crystal	space group	case	experiment	method	remark	highest-frequency Γ mode without LO–TO splitting [cm^-1]
fluorite-type platinum dialuminide	#225	-	-	EAM (force field)	without LO-TO splitting	245
ScAlPAs	#9	-	-	PET-OMat-S (machine-learned potential)	without LO-TO splitting	379
cotunnite-type strontium hydride	#62	(001) in-plane biaxial strain of -3.6%	-	DFT-PBE	without LO-TO splitting	1072
indium antimonide	-	+1% [111] uniaxial strain, lateral dimensions fixed	unstrained InSb (F-43m): highest zone-centre phonon 184.8 cm⁻¹	DFT-r2SCAN	without LO-TO splitting	171
CdHgS2	#115	strained +2.25% in shear between [110] and [001]	-	DFT-PBEsol	without LO-TO splitting	279
Hf2Fe4InAs	#166	-	-	MACE-MPA-0 (machine-learned potential)	without LO-TO splitting	229
CuAu-ordered Ga2SbAs	-	strained +2.25% in shear between [110] and [001]	-	DFT (LDA)	without LO-TO splitting	247
Mg3ZnSe4	Cm	-	-	SevenNet-l3i5 (machine-learned potential)	without LO-TO splitting	299
La2AgInSb4	#115	-	-	PET-MAD-S 1.6 (machine-learned potential)	without LO-TO splitting	144
B1 niobium carbide	-	(001) in-plane biaxial strain of +0.8%	unstrained NbC (Fm-3m): zone-centre TO phonon 17 THz (zone-centre optical mode, TO and LO not distinguished)	PET-MAD-S 1.6 (machine-learned potential)	without LO-TO splitting	430
TaW3Ge2Si6	#8	-	-	PET-MAD-S 1.6 (machine-learned potential)	without LO-TO splitting	407
GaAlP2	P-4m2	-	-	DFT-PBE	without LO-TO splitting	423
LuTaO4	Cmmm	-	-	MACE-MPA-0 (machine-learned potential)	without LO-TO splitting	787
CaSn2O3	#129	-	-	DFT (LDA)	without LO-TO splitting	535
BaAl2ZrO6	#123	-	-	rigid-ion Morse (force field)	without LO-TO splitting	883
Sn2SSe	-	nanosheet, uniaxial Δa/a_0 = -1.2%, with a the shortest lattice vector	-	PET-OMAD-S (machine-learned potential)	without LO-TO splitting	264
LaScY2O6	#146	lattice parameters set to LaScBi2O6 values	-	DFT-PBE	without LO-TO splitting	504
B2 MgAu	Pm-3m	+3% biaxial strain in the (111) plane	-	DFT-r2SCAN	without LO-TO splitting	213
anti-CdCl2-type Cs2O	R-3m	-0.75% biaxial strain in the (0001) plane	-	DFT-r2SCAN	without LO-TO splitting	286
CuZnS2	#156	(0001) in-plane biaxial strain of +3%, no out-of-plane cell relaxation	-	PET-MAD-S 1.6 (machine-learned potential)	without LO-TO splitting	296
GaAlO3	#167	-	-	MACE-MPA-0 (machine-learned potential)	without LO-TO splitting	671
WMo3S8	#44	-	-	MACE-MPA-0+D3(BJ) (machine-learned potential)	without LO-TO splitting	485
niobium diselenide	-	nanosheet	-	MS2	without LO-TO splitting	314
NbMo3Se8	P-6m2	-	-	GFN1-xTB (tight binding)	doubtful: it relaxed to a cell whose proportions differ from the given one's by over 8%; without LO-TO splitting	295